Simulation summary

- Bi, (11-20)-oriented slab, about 14 Å thick: r2SCAN density of states within about 0.2 eV of the Fermi level 0.216 states/eV per atom
- SrN2 (space group I4/mmm), (110) surface, 13.6 Å film: r2SCAN density of states within about 0.2 eV of the Fermi level 0.561 states/eV per atom
- TaW, (010)-oriented slab, about 9 Å thick ({110} on the underlying cubic axes): PBE density of states within about 0.2 eV of the Fermi level 0.813 states/eV per atom
- SnPtSe4 (space group No. 12): LDA density of states within about 0.2 eV of the Fermi level 0.154 states/eV per atom
- Pd2Au3, (100)-oriented slab, about 8 Å thick ({211} on the underlying cubic axes), with Co for the outermost Pd: PBE density of states within about 0.2 eV of the Fermi level 1.336 states/eV per atom, spin polarisation near the Fermi level -71.81 %, largest spin moment on one atom 1.941 μB
- CeCu2Ge2 (space group I4/mmm), (100) surface, 4.1 Å film: PBEsol density of states within about 0.2 eV of the Fermi level 1.861 states/eV per atom, spin polarisation near the Fermi level 79.13 %, largest spin moment on one atom 0.707 μB
- LiAg2Cd (space group Fm-3m), (110) surface, 9.1 Å film: PBE+D3(BJ) (remark: doubtful) density of states within about 0.2 eV of the Fermi level 0.411 states/eV per atom
- V2NbTa2C5 (space group No. 71): r2SCAN density of states within about 0.2 eV of the Fermi level 0.426 states/eV per atom
- InAl6 (space group No. 12), (100) face, 14.2 Å film: PBEsol density of states within about 0.2 eV of the Fermi level 0.441 states/eV per atom
- NiPt (space group No. 166): LDA density of states within about 0.2 eV of the Fermi level 1.627 states/eV per atom, mean Fermi velocity 3.156 10⁵ m/s, spin polarisation near the Fermi level -51.41 %, largest spin moment on one atom 0.658 μB; vs experiment: Ni0.5Pt0.5 (alloy, Fm-3m): ordered moment = 0.28 μB (for Ni, magnetic diffuse neutron scattering)
- HfMoCN (space group No. 156), (11-20) face, 5.9 Å film: LDA density of states within about 0.2 eV of the Fermi level 0.603 states/eV per atom
- YCI (space group C2/m): r2SCAN+D3(BJ) density of states within about 0.2 eV of the Fermi level 0.298 states/eV per atom
- HfMoN2 (space group No. 187), (11-20) face, 9.0 Å film: PBEsol density of states within about 0.2 eV of the Fermi level 0.546 states/eV per atom
- WRh3 (space group No. 194), (0001) face, 6.6 Å film: PBE density of states within about 0.2 eV of the Fermi level 1.427 states/eV per atom
- orthorhombic NiSi (space group No. 62), (100) face, 7.6 Å film: PBEsol density of states within about 0.2 eV of the Fermi level 0.568 states/eV per atom
- LaFeSi (space group P4/nmm), (100) surface, 4.0 Å film: PBEsol density of states within about 0.2 eV of the Fermi level 0.448 states/eV per atom, spin polarisation near the Fermi level -42.62 %, largest spin moment on one atom 1.193 μB